DFT results

## zircon scandium orthovanadate, Pb dopant on a Sc site (Pb_{Sc}), x_Pb = 25%
hybrid DFT (HSE06) results
remark: doubtful: a hybrid seldom loses a moment, so this one has probably kept a false state from its start
calculated largest energy gap near the Fermi level: 1.998 eV
calculated highest occupied to lowest unoccupied eigenvalue gap: 0.000 eV
net spin magnetization integrated over the cell: 0.000 Bohr magnetons
largest local magnetic moment (spin contribution): 0.000 Bohr magnetons
experimental value: undoped ScVO4 (I41/amd): optical gap = 3.49 eV (77 K, lowest band of the luminescence excitation spectrum)